Volume: theory against experiment

KBBF (KBe2(BO3)F2) (R32): calculated: HSE06 12.08 Å³/atom; PET-MAD-S 1.6 (machine-learned potential) 11.73 Å³/atom; r2SCAN 11.6 Å³/atom; SevenNet-l3i5 (machine-learned potential) 12.43 Å³/atom; PBE 12.43 Å³/atom | measured: 11.78 Å³/atom (diffraction)
PbCu2O2 (C2/c): calculated: PBEsol 14.58 Å³/atom; LDA 13.95 Å³/atom; PBE 15.77 Å³/atom; HSE06 15.53 Å³/atom; r2SCAN 15.03 Å³/atom | measured: 15.08 Å³/atom (diffraction)
ThZn2 (P6/mmm): calculated: PET-OMat-S (machine-learned potential) 21.67 Å³/atom; PBE 21.62 Å³/atom; r2SCAN 21.43 Å³/atom; PBEsol 20.61 Å³/atom; PET-MAD-S 1.6 (machine-learned potential) 21.53 Å³/atom | measured: 21.23 Å³/atom (diffraction)
TbOsGa3 (Pm-3m): calculated: r2SCAN 17.44 Å³/atom; PBE 17.87 Å³/atom | measured: 17.54 Å³/atom (diffraction)
K2Cu(SO4)Cl2 (Pnma): calculated: r2SCAN 19.24 Å³/atom; r2SCAN+U 19.23 Å³/atom | measured: 19.14 Å³/atom (diffraction)
C2H9MnNO7P2 (Cc): calculated: r2SCAN+U+rVV10 8.57 Å³/atom | measured: 8.79 Å³/atom (diffraction)
Na2Ti6O13 (C2/m): calculated: r2SCAN 12.18 Å³/atom; PBE0 12.11 Å³/atom; HSE06 12.12 Å³/atom; PBE 12.49 Å³/atom; LDA 11.72 Å³/atom | measured: 12.20 Å³/atom (diffraction)
CdV2O(PO4)2 (Pnma): calculated: r2SCAN+U 11.77 Å³/atom | measured: 11.70 Å³/atom (diffraction)
tetragonal WO3 (P4/ncc): calculated: PBE 14.21 Å³/atom; AM05 13.42 Å³/atom; LDA 13.12 Å³/atom; r2SCAN 13.54 Å³/atom; PBEsol 13.56 Å³/atom | measured: 13.74 Å³/atom (diffraction)
C20H14F4O4 (P-1): calculated: HSE06+D3(BJ) 10.27 Å³/atom; rVV10 9.848 Å³/atom; r2SCAN+D3(BJ) 9.867 Å³/atom; r2SCAN+rVV10 9.49 Å³/atom | measured: 10.13 Å³/atom (203 K, diffraction)
tetragonal CeC2 (I4/mmm): calculated: PBE 14.97 Å³/atom; LDA 14.03 Å³/atom; PBEsol 14.31 Å³/atom; MS2 15.29 Å³/atom; r2SCAN 15.49 Å³/atom | measured: 16.21 Å³/atom (diffraction)
EuGe2-type SrGe2: calculated: LDA 23.81 Å³/atom; PBE 26 Å³/atom; PBEsol 24.74 Å³/atom; PBE0 25.34 Å³/atom; HSE06 25.44 Å³/atom | measured: 25.11 Å³/atom (diffraction)